Measurements on TaSe2 (P63/mmc) find a plasma energy of 0.746 eV (single crystal, along c, polarised reflectivity). r²SCAN+rVV10 predicts that 4Hc-TaSe2 has a plasma energy of 2.06 eV, an rms band velocity at the Fermi level of 2.81 ×10⁵ m/s, a bulk resistivity × electron mean free path of 35.5 ×10⁻¹⁶ Ω m², a ħω_p,min of 1.15 eV, a largest principal plasma frequency of 2.39 eV and a resistivity–mean free path product along the best axis of 25.4 ×10⁻¹⁶ Ω m².

DFT-r2SCAN gives Y4Ni3Pd (space group Pmm2) a N_4d(E_F) of Y in states/(eV·Y atom) of 0.79, a N_3d(E_F) of Ni in states/(eV·Ni atom) of 0.33 and a N_4d(E_F) of Pd in states/(eV·Pd atom) of 0.11.